Calculated properties

CoNiCu3 intermetallic [Cm, no. 8] by EAM (force field) -> average volume per atom 11.5 Å^3/atom
Mo3VO8 [Pmm2] by DFT (PBEsol) -> net spin moment 0.10 μB/atom
CdScRhPt intermetallic [F-43m, no. 216] by vdW-DF-C09 -> formation enthalpy -0.79 eV atom⁻¹
In2AgSb [Amm2] by hybrid DFT (HSE06) -> ⟨vF⟩ 7.027 10⁵ m/s
TaRh [P21/m] by PBEsol+DMFT -> max. long-lived d moment (PM state) 0.064 μ_B, largest instantaneous d-electron local moment 1.258 μ_B, quasiparticle mass enhancement 1.037
TiNiGeSi [Pmn2_1, no. 31] by DFT (r2SCAN) -> electronic density of states near the Fermi level (within about 0.2 eV) 0.280 states/eV per atom
ordered Al4.5In1.5N [P-3m1, no. 164], on the lattice of Sc9In3N2 by hybrid DFT (HSE06) -> electronic density of states near the Fermi level (within about 0.4 eV) 0.319 states/eV per atom
alpha-Ti [P63/mmc], +1% biaxial strain in the (11-20) plane, other dimensions held by PET-OMat-S (machine-learned potential) -> E_strain 3.298 meV atom⁻¹, half-trace of the in-plane stress tensor (compression negative) 2.601 GPa
lead strontium telluride Pb4SrTe5 [R-3m, no. 166], +1.6% biaxial strain in the (0001) plane by DFT (r2SCAN) -> (0001) out-of-plane strain -1.612 %
magnesium silver gallium selenide MgAgGaSe3 [Cm, no. 8] by mBEEF -> me* 0.16 m₀
vanadium zirconium platinum sulfide VZrPt2S8 [P3m1, no. 156], at 0.5 GPa by r²SCAN+D3(BJ) -> change in cell volume -1.394 %
V4PbC2As [P-6m2, no. 187] by DFT (r2SCAN) -> electronic density of states near the Fermi level (within about 0.2 eV) 0.687 states/eV per atom, shear modulus (VRH average) 87.53 GPa, Hill Young's modulus EH 223.4 GPa, stiffness matrix element C11 284.0 GPa, stiffness matrix element C12 98.73 GPa, stiffness matrix element C13 113.4 GPa
scandium niobium nitride ScNbN2 [P3m1, no. 156] by BLYP (remark: doubtful: it includes the strain energy of another functional's geometry) -> formation enthalpy -1.62 eV atom⁻¹
uranium iron sulfide UFeS3 [Cmcm, no. 63], +2.4% uniaxial strain along [001], other dimensions held by OFR2 -> net spin moment 0.40 μB/atom
ZrPd5In intermetallic [P4/mmm, no. 123] by DFT-LDA (remark: doubtful: it includes the strain energy of another functional's geometry) -> formation enthalpy -0.65 eV atom⁻¹
SnSb2O6 [P-31m, no. 162] by MACE-MPA-0 (machine-learned potential) -> lowest optical phonon frequency at Γ (imaginary shown as negative) 61.99 cm⁻¹
Ti3MoAl2 [Cmmm] by EAM (force field) -> shear modulus (VRH average) 28.29 GPa, Hill Young's modulus EH 77.60 GPa, Voigt-Reuss-Hill Poisson ratio ν_VRH 0.371, longitudinal sound velocity vl (polycrystalline) 5.461 km/s, S-wave velocity of the polycrystalline material 2.469 km/s, elastic Debye temperature θD 319.2 K
calcium molybdenum oxide Ca3MoO6 [C2/m, no. 12] by DFT (PBEsol) -> formation enthalpy -2.78 eV atom⁻¹
TaWMo3 intermetallic [Cm, no. 8], -2.4% biaxial strain in the (001) plane by DFT (r2SCAN) -> average volume per atom 15.8 Å^3/atom
UPtGa intermetallic [P-62m, no. 189] by hybrid DFT (HSE06) -> formation enthalpy -1.12 eV atom⁻¹
W4Cr9 intermetallic [R-3m, no. 166] by SG4 -> electronic density of states near the Fermi level (within about 0.4 eV) 1.126 states/eV per atom
cubic lanthanum aluminate, +1% biaxial strain in the (001) plane by PBEsol+D3(BJ) -> average volume per atom 10.7 Å^3/atom; vs lab value: unstrained LaAlO3 (Pm-3m): volume 11.11 Å³/atom (diffraction)
iron gallium germanide Fe5Ga2Ge [I4/mmm, no. 139] by PBEsol+DMFT -> max. long-lived d moment (PM state) 2.216 μ_B, largest instantaneous d-electron local moment 2.529 μ_B
ZnP2 [Pna21], at 10 GPa by M05-2X -> calculated VBM–CBM gap 4.09 eV; vs lab value: ZnP2 (P41212) at ambient pressure: band gap 2.21 eV (optical spectra)